Simulation summary

formula & space group & case & observed & functional & remark & result \\
\hline
MnCdTe$_2$ & R3m & FM state & - & PBEsol0 & - & largest spin moment on one atom 4.483 μB \\
VCl$_3$ & R$\bar{3}$ & ε$_{biax}$ = +1.5% in the (0001) plane & - & r²SCAN & not the ground state & largest spin moment on one atom 1.766 μB \\
MnP-type FeP & - & ε$_{biax}$ = +2% in the (010) plane & unstrained FeP (Pnma): ordered moment 0.46 μB (for Fe, 4.2 K, Fe I site) & PBEsol & - & largest spin moment on one atom 0.613 μB; energy relative to the unstrained cell 11.63 meV/atom; mean in-plane stress, positive in tension 8.525 GPa \\
MoVTe$_4$ & P$\bar{6}$m2 & - & - & r²SCAN & - & largest spin moment on one atom 1.212 μB \\
KNaNiF$_4$ & Fmm2 & ε$_{biax}$ = -1% in the (110) plane & - & PBE & - & largest spin moment on one atom 1.582 μB; energy relative to the unstrained cell 1.041 meV/atom; mean in-plane stress, positive in tension -0.843 GPa \\
Cr$_4$S$_3$OBr$_4$ & - & two-dimensional (2D) nanosheet, ε$_{biax}$ = +2% in plane & - & PBE+U & - & largest spin moment on one atom 3.234 μB \\
Rb2Fe2P2O9 & P-1 & - & - & PBE+U & - & largest spin moment on one atom 4.210 μB \\
LiCoF$_4$ & P2$_1$/c & FM state & LiCoF4 (P21/c): ordered moment 3.62 μB (for Co, 2 K, neutron powder diffraction) & PBE & - & largest spin moment on one atom 3.115 μB \\
Cs3Mn2VO6 & P-1 & - & - & r²SCAN & - & largest spin moment on one atom 3.640 μB \\
Ca$_2$HfCrO$_6$ & Pm & - & - & PBE+U & - & largest spin moment on one atom 2.070 μB \\
La$_2$MnTiO$_6$ & Fm$\bar{3}$m & - & - & r²SCAN & - & largest spin moment on one atom 3.926 μB \\
Mn$_2$PI & Cm & [100] axis strained uniaxially by -3% & - & r²SCAN & - & largest spin moment on one atom 4.054 μB \\